Ag2Nb4O11 (Cc): calculated and measured properties

Volume. Calculations give 12.25 Å³/atom with r2SCAN meta-GGA and 12.21 Å³/atom with HSE06 hybrid DFT. Experiment gives 12.12 Å³/atom (diffraction).